Calculated properties

Formula  Space group  System  Theory  Remark  Result  expt.
H2ZrMoO6  R-3  -  r²SCAN  -  ΔEf -1.91 eV per atom  -
NbP  I41md  +3% biaxial strain in the (110) plane  SevenNet-0 (machine-learned potential)  without LO-TO splitting  top zone-centre optical mode 304 cm-1  unstrained NbP (non-centrosymmetric body-centred tetragonal (NbAs type), I41md): highest zone-centre phonon = 389.2 cm⁻¹ (single crystal, 300 K, polarized micro-Raman)